Computed values

VMoSi2 (space group Pmmm) by GGA-PBE -> lowest optical-branch frequency at the BZ center (negative for an imaginary mode) -130.2 1/cm
cubic lead titanate, starting from the Pm-3m structure by GGA-PBE -> lowest optical-branch frequency at the BZ center (negative for an imaginary mode) -183.6 1/cm, orientationally averaged electronic relative permittivity εr,∞ 8.545, polarization-averaged long-wavelength refractive index 2.923, optical anisotropy Δn (ne − no) 0.000 [experiment: PbTiO3 (P4mm): electronic permittivity 6.25; PbTiO3 (tetragonal, P4mm): refractive index 2.75 (at 589 nm)]
LaIn3 (space group Pm-3m) by GGA-PBE -> volume 27.6 Å³/atom
LuYSi2O7 (space group C2/c) by GGA-PBEsol -> volume 12.8 Å³/atom
B2 GdCu by r²SCAN -> mean Fermi speed 4.862 10⁵ m/s, largest single-site spin moment (m_max) 6.855 μ_B
ScIn2GaN4 (space group Cm) by GGA-PBE -> mean distance between the scandium site and the 4 closest atoms 2.100 Å
La3AlB (space group Pm-3m) by PET-OMat-S (machine-learned potential) -> shear modulus (VRH average) 16.51 GPa, Young's modulus (Voigt–Reuss–Hill average) 44.15 GPa, C11 65.90 GPa, C12 34.63 GPa, C44 17.13 GPa
rock-salt sodium iodide by PET-OMAD-S (machine-learned potential) -> volume 32.9 Å³/atom [experiment: volume 33.90 Å³/atom (diffraction)]
WMo2CrN4 (space group P3m1), -3% uniaxial strain along [0001] by GGA-PBEsol -> unit-cell edge length a 2.817 Å, c 10.80 Å, calculated density 10.83 g/cm3, ⟨dNN⟩ 2.088 Å, shortest Cr–neighbor distance in the first coordination shell 2.024 Å, distance from Cr to its farthest first-shell neighbor 2.042 Å
IrRhNiAl3 (space group P3m1) by WC -> density of states within about 0.2 eV of the Fermi energy 0.527 states/eV per atom
cubic perovskite barium titanate, starting from the Pm-3m structure by MACE-MPA-0 (machine-learned potential) -> compression modulus 172 GPa [experiment: bulk modulus 200 GPa (cubic perovskite)]
ZrVC2 (space group C2/m), +1.6% uniaxial strain along [100] by r²SCAN -> density of states within about 0.2 eV of the Fermi energy 0.426 states/eV per atom, E(ε) − E(0) 2.978 meV per atom, tension-positive uniaxial stress 5.340 GPa
LiHP2O6 (space group R32) by HSE06@PBE -> theoretical minimum direct energy gap 5.185 eV
ordered GeS0.25Te0.75 (space group Pm), +2.25% isotropic strain within the (001) plane by rev-vdW-DF2 -> volume 27.6 Å³/atom
CaCd2ZnO4 (space group Cm) by MACE-MPA-0 (machine-learned potential) -> compression modulus 88 GPa
ordered LiTa0.5Nb0.5O3 (space group Fm-3m), under 2.5 GPa pressure by HSE06@PBE -> theoretical electronic band gap 3.86 eV
PtCdPb (space group P-42m) by SevenNet-l3i5 (machine-learned potential) -> shear modulus (VRH average) 13.77 GPa, Young's modulus (Voigt–Reuss–Hill average) 38.58 GPa, frequency of the highest optical mode at Γ in the computed cell 120.5 1/cm, energy relative to the F-43m ordering 18.94 meV per atom
NiSBr (space group Pmmn) by DFT-LDA -> theoretical electronic band gap 0.00 eV
Sc2Cr3Si5 (space group Ibam) by GGA-PBE -> largest single-site spin moment (m_max) 0.000 μ_B
tetragonal SiS2 (space group I-42d) by PBEsol+D3 -> formation energy per atom -0.87 eV per atom [experiment: SiS2 (Ibam): formation enthalpy -250.6 kJ/mol (298 K)]
CuGaW2O8 (space group C2/c), +2% isotropic strain within the (100) plane by PBE0 -> theoretical electronic band gap 2.48 eV
HfZr3C3N (space group R3m), +1.6% isotropic strain within the (11-20) plane by GGA-PBEsol -> volume 12.7 Å³/atom
Cd2HgSeTe2 (space group I-4m2) by GGA-PBEsol (remark: without LO-TO splitting) -> top zone-centre optical mode 167 1/cm
ScAlO3 (space group R3m) by mBJ -> theoretical minimum direct energy gap 5.632 eV
P (space group Cmce), +1% biaxial strain in the (010) plane, other dimensions held by DFT-LDA -> lowest optical-branch frequency at the BZ center (negative for an imaginary mode) 75.67 1/cm
ordered Ga0.25Al0.75N (space group P3m1) by GGA-PBE -> volume 11.1 Å³/atom
Ga3AlN2AsP (space group Cm), +0.75% biaxial strain in the (010) plane by DFT-LDA -> unit-cell edge length a 7.103 Å, lattice constant b 6.975 Å, c 4.998 Å, calculated density 4.964 g/cm3, ⟨dNN⟩ 2.074 Å, shortest N–neighbor distance in the first coordination shell 1.944 Å
AlTaN2O (space group C2/m), +1.6% biaxial strain in the (001) plane by GGA-PBEsol -> hole conductivity effective mass (directional harmonic mean) 0.821 mₑ, E(ε) − E(0) 8.108 meV per atom, mean in-plane stress (negative in compression) 6.984 GPa
TiTa2NbO8 (space group Immm), +1% uniaxial strain parallel to [100] by r²SCAN -> distance from Nb to its farthest first-shell neighbor 2.056 Å, average strain perpendicular to the loading direction -0.357 %
CuMgAlAs2 (space group Pmmm) by GGA-PBE -> calculated density 3.885 g/cm3, ⟨dNN⟩ 2.578 Å, unit-cell edge length a 3.699 Å, lattice constant b 4.362 Å, c 7.010 Å, mean distance between the magnesium site and the 8 closest atoms 2.814 Å
alpha-cristobalite SiO2 (space group P41212) by GGA-PBEsol -> relative total energy (P1 phase taken as zero) -35.66 meV per atom
B2NP (space group R3m), +1% isotropic strain within the (0001) plane by PET-MAD-S 1.6 (machine-learned potential) -> volume 9.0 Å³/atom